Computed values

According to r²SCAN, NaPbAs in P63mc has a formation energy of -0.39 eV per atom.

According to r²SCAN, Zn(OH)2·3H2O in P1 has a formation energy of -1.10 eV per atom.

At the r2SCAN+U level, CoF3 in R-3c (ISPIN = 1) shows a formation energy of -2.02 eV per atom. When CoF3 (hexagonal, R-3c) is measured, the formation enthalpy is -789.9 kJ/mol (298 K).

At the r²SCAN level, Sr2BiAlO6 in C2/m shows a formation energy of -2.48 eV per atom.

According to r²SCAN, Na3CoO4 in P-1 has a formation energy of -1.38 eV per atom.

According to r²SCAN, K2Fe3Se4 in Ibam has a formation energy of -0.83 eV per atom.

At the r2SCAN+rVV10 level, Ra2BiI in I41/amd shows a formation energy of -1.47 eV per atom.

According to r²SCAN, Cs2PdI5Br in Fmm2 has a formation energy of -0.97 eV per atom.

According to GGA-PBE, LuAlB8 in Cmmm has a formation energy of -0.10 eV per atom.

According to r2SCAN+rVV10, Cs3SeS2 in P31m has a formation energy of -1.15 eV per atom.

At the GGA-PBE level, Ni2TiSn in Fm-3m shows a formation energy of -0.43 eV per atom. In the lab, it shows a formation enthalpy of -187 kJ/mol, or -0.485 eV/atom (298 K, direct reaction calorimetry).

According to r²SCAN, Ba2Rh3PtP4 in C222 has a formation energy of -1.02 eV per atom.

According to r²SCAN, CuCr2TeS2Cl in P41 has a formation energy of -0.82 eV per atom.

At the r²SCAN level, Gd2Au3Bi3 in Imm2 shows a formation energy of -0.59 eV per atom.

At the r2SCAN+U+rVV10 level, ZnMnI4 in P-42c shows a formation energy of -0.72 eV per atom.

At the r²SCAN level, Nb2Ru3Si2 in R3m shows a formation energy of -0.60 eV per atom.

According to GGA-PBE, YBe2F7 in Imma has a formation energy of -3.53 eV per atom.

According to r²SCAN, LiEu2MgH6 in P4/mmm has a formation energy of -0.46 eV per atom.

At the r²SCAN level, Sr3Fe2ScO8 in P4/mmm shows a formation energy of -2.62 eV per atom.

At the HSE level, BiOF in C2/m shows a formation energy of -1.75 eV per atom.

According to r2SCAN+U, Cd2CoO4 in Fd-3m has a formation energy of -1.05 eV per atom.

According to r2SCAN+rVV10, LiAlSiS4 in Pc has a formation energy of -1.15 eV per atom.

At the r²SCAN level, ZrMnSn in P-62m shows a formation energy of -0.43 eV per atom.

According to r2SCAN+U, FePO4-II has a formation energy of -2.19 eV per atom. In experiments on FePO4 (phase not stated), the formation enthalpy is -299.6 kcal/mol (298 K).

According to r2SCAN+rVV10, HgCdSe2 in C2/c has a formation energy of -0.47 eV per atom.

At the r²SCAN level, LaYO3 in Cm shows a formation energy of -3.75 eV per atom.

At the r2SCAN+rVV10 level, CrIBr2 in P-1 shows a formation energy of -0.93 eV per atom. Experimentally, CrIBr2 (phase not stated) has a formation enthalpy of -79 kcal/mol (298 K).

According to r2SCAN+rVV10, Ag3CuF6 in P-1 has a formation energy of -1.46 eV per atom.

According to GGA-PBE, CuCd2(PO4)2 in P-1 has a formation energy of -1.70 eV per atom.

According to GGA-PBE, LiNiFeF6 in Cm has a formation energy of -2.18 eV per atom.

According to r²SCAN, Mn3Cu3SbAs2 in P-62m has a formation energy of -0.14 eV per atom.

According to r2SCAN+D3, MgHAsO4 in P2/c has a formation energy of -1.81 eV per atom.